Calculated properties

ordered PbSe0.5Te0.5 (#160) / HSE06 / computed lowest direct bandgap: 1.790 eV [experiment: PbSe0.5Te0.5 (alloy, Fm-3m): band gap 0.3 eV (300 K, optical gap)]
Y2Pt4InAl, (10-10) film, about 8 Å thick, with Ni for the outermost Pt / r2SCAN / N(E) within ~0.2 eV of E_F: 0.623 states/eV per atom
LaNiN (#131) / optB88-vdW (remark: doubtful: it includes the strain energy of another functional's geometry) / E_form: -1.0 eV/atom
Y4HfN5 (1 1 0) surface (#87), 21.3 Å slab / optPBE-vdW (remark: doubtful: it includes the strain energy of another functional's geometry) / surface energy γ: 1.9 J m-2
ordered MgMnTe1.5Se0.5 (#42) / HSE06 (remark: not the ground state) / computed energy band gap: 2.2 eV
MgZn2S3 (#186), Cl-on-S substitution (next to 3 Mg and 1 Zn), with 4.17% chlorine / r2SCAN / cell length a: 3.889 Å / unit-cell parameter c: 19.07 Å / ⟨d_NN⟩ (dopant site, 4-fold coordination): 2.625 Å / relative change in mean atomic volume: 1.137 %
Ga4NP2As (Cm) / HSE06 / computed widest band gap in the vicinity of the Fermi level: 0.405 eV / computed occupied-unoccupied gap: 0.405 eV
ordered Mg0.5Zn0.5Se (#8), neutral vacancy on the Se sublattice (site 5 of 8), pure-element reservoirs, 32-atom supercell / PET-OMat-S (machine-learned potential) / formation energy: 3.4 eV
Sn2TeSe6, neutral Te-on-Sn antisite in a sheet, supercell of 27 atoms / r²SCAN+D3(BJ) / VBM depth below vacuum: 5.8 eV
Y4SiSe3 (#139) / r²SCAN+SOC / N(E) within ~0.4 eV of E_F: 0.328 states/eV per atom
MgGa (11-20) surface (#187), 9.5 Å slab / HSE06 (remark: doubtful: it includes the strain energy of another functional's geometry) / surface energy γ: 0.7 J m-2
LuTlS2 (11-20) surface (#166), 3.9 Å slab / HSE06 / average nearest-neighbor distance ⟨d_NN⟩: 2.682 Å / slab thickness between the outermost nuclei: 2.077 Å / smallest interatomic separation: 2.548 Å